Benchmark for SiCH4Br (Pbca)

### Volume
| source | value | notes |
|---|---|---|
| HSEsol | 14.8 Å³/atom | calculated |
| r2SCAN+rVV10 | 13.66 Å³/atom | calculated |
| expt. | 14.41 Å³/atom | 195 K, diffraction |